DFT results

TlFeBr3 (Imma); r²SCAN+U+rVV10; volume: 27.8 Å³/atom
Ca2ZnAs2 (Cmc21); HSE06; volume: 24.0 Å³/atom
CaFe3O(PO4)3 (P21/m); r²SCAN+U; volume: 12.0 Å³/atom [expt.: volume 11.91 Å³/atom (293 K, diffraction)]
Rb2LiFe2S4 (C2/m); r2SCAN; volume: 23.9 Å³/atom
LiLuSi2O6 (C2/c); PBE; volume: 12.1 Å³/atom
Na2TiF6 (P-3m1); r2SCAN; volume: 13.3 Å³/atom [expt.: volume 13.93 Å³/atom (diffraction)]
BaBePH (P3m1); r2SCAN; volume: 17.4 Å³/atom
CaMnSi (P4/nmm); PBE; volume: 20.1 Å³/atom [expt.: volume 20.81 Å³/atom (diffraction)]
NaDyS2 (R-3m); r2SCAN; volume: 22.5 Å³/atom
AgRhF6 (P42/mcm); r²SCAN+rVV10; volume: 12.9 Å³/atom
MoO2Cl2·H2O (Pmn21); r²SCAN+D4; volume: 15.2 Å³/atom [expt.: volume 15.51 Å³/atom (diffraction)]
Ca3SnN (Pm-3m); r²SCAN+rVV10; volume: 23.1 Å³/atom
Ca2Sn (Pnma); PBE; volume: 32.1 Å³/atom
Rb2FeCl6 (I4/mmm); PBE; volume: 28.6 Å³/atom
CuNbS3 (P21/m); r²SCAN+rVV10; volume: 19.4 Å³/atom
Mg4Fe3O8 (Immm); r²SCAN+U; volume: 10.0 Å³/atom
NaSi (P-43n); r2SCAN; volume: 23.5 Å³/atom [expt.: NaSi (C2/c): volume 24.23 Å³/atom (293 K, diffraction)]
Ir2O3 (Pbcn); r2SCAN; volume: 10.5 Å³/atom
NaCo2InS4 (P-3m1); r2SCAN; volume: 19.7 Å³/atom
EuTa2W2C5 (R-3m); r2SCAN; volume: 11.6 Å³/atom
Ba2ZrReO6 (Fm-3m); r2SCAN; volume: 14.0 Å³/atom
CdFeInS4 (P3m1); r2SCAN; volume: 21.8 Å³/atom
Ca3Be3AsP3 (P63mc); r2SCAN; volume: 18.4 Å³/atom
VReBr6 (P42/m); r²SCAN+U+rVV10; volume: 28.8 Å³/atom
Bi2CoO2F4 (Cmce); r²SCAN+rVV10; volume: 13.2 Å³/atom
LiInO2 (R-3m); r2SCAN; volume: 10.9 Å³/atom
WO3 (R3); r²SCAN+rVV10; volume: 13.0 Å³/atom [expt.: WO3 (P21/c): volume 13.24 Å³/atom (diffraction)]
Na2MgBeH6 (P-1); r2SCAN; volume: 11.5 Å³/atom
La4Rh3As2Te2 (Imm2); PBE; volume: 25.1 Å³/atom
RaBaHf2O6 (P63/mmc); r2SCAN; volume: 15.9 Å³/atom
K2AgPdBr6 (P21/c); r²SCAN+rVV10; volume: 28.2 Å³/atom
LaGe2 (P6/mmm); PBE; volume: 24.4 Å³/atom